Computed values

TiHfNbN3 (space group P3m1), on the lattice of TiTaNbN3 / r2SCAN / density of states within about 0.2 eV of the Fermi level: 0.363 states/eV per atom
CsZn2Al2 (space group I4/mmm) / PBE+D3(BJ) / density of states within about 0.2 eV of the Fermi level: 0.665 states/eV per atom
NiPt (space group R-3m), on the lattice of NiCu / WC / density of states within about 0.2 eV of the Fermi level: 1.347 states/eV per atom / mean Fermi velocity: 3.760 10⁵ m/s / spin polarisation near the Fermi level: -44.24 % / largest spin moment on one atom: 0.565 μB [lab value: unstrained Ni0.5Pt0.5 (alloy, Fm-3m): ordered moment 0.28 μB (for Ni, magnetic diffuse neutron scattering)]
InPN2 (space group P3m1) / LDA / density of states within about 0.2 eV of the Fermi level: 0.140 states/eV per atom
VWO₅ (space group I4mm) / PBEsol / density of states within about 0.2 eV of the Fermi level: 0.314 states/eV per atom
NbSSe, 2D slab, on the lattice of MoSSe / r2SCAN / density of states within about 0.2 eV of the Fermi level: 0.862 states/eV per atom
PtNiGeSi (space group P21/m), on the lattice of PtPdGeSi / AM05 / density of states within about 0.2 eV of the Fermi level: 0.379 states/eV per atom
TaWS₂Se₂, 2D slab / PBE / density of states within about 0.2 eV of the Fermi level: 0.424 states/eV per atom